First-principles data

Q: What does PBEsol+D3(BJ) give for a freestanding sheet of Bi3SbTe6?
A: The calculated widest gap near the Fermi level is 0.759 eV and the calculated gap between filled and empty levels is 0.759 eV.

Task: estimate the LDA result for the neutral point defect V_{Sb} (site 1 of 3) in GeBiSb3Te7 [P3m1, #156] (36-atom supercell).
Answer: calculated widest gap near the Fermi level 0.392 eV and calculated gap between filled and empty levels 0.000 eV

Task: estimate the PBEsol result for the point defect P_{S} in ZnCdSSe [P3m1, #156] (1 of 9 replaced).
Answer: calculated widest gap near the Fermi level 0.951 eV and calculated gap between filled and empty levels 0.000 eV
When Cd0.5Zn0.5S0.5Se0.5 (wurtzite, P63mc) is measured, the band gap is 2.45 eV (film, 300 K, optical transmission).

Task: estimate the PBEsol result for the neutral point defect Ge_{Si} in SnGeSi2O8 [C2/m, #12] (36-atom supercell).
Answer: calculated widest gap near the Fermi level 2.447 eV and calculated gap between filled and empty levels 2.447 eV

Task: estimate the PBE result for Br substituting for Te in a sheet of InTe (1 in 18).
Answer: calculated widest gap near the Fermi level 1.145 eV and calculated gap between filled and empty levels 0.000 eV

Task: estimate the r2SCAN result for the neutral point defect F_{i} in ZnMgO2 [R-3m, #166] (28-atom supercell).
Answer: calculated widest gap near the Fermi level 1.919 eV and calculated gap between filled and empty levels 1.919 eV
When ZnMgO2 (alloy, P63mc) is measured, the band gap is 4.5 eV (film).

Q: What does PBE+D3(BJ) give for CdBaPF [P4/nmm, #129]?
A: The calculated widest gap near the Fermi level is 1.202 eV and the calculated gap between filled and empty levels is 1.202 eV.

Q: What does r2SCAN give for the point defect Ga_{Ge} (site 1 of 3) in Ge4STe3 [Cm, #8] (Ga doping level: 12.5%)?
A: The calculated widest gap near the Fermi level is 0.256 eV and the calculated gap between filled and empty levels is 0.000 eV.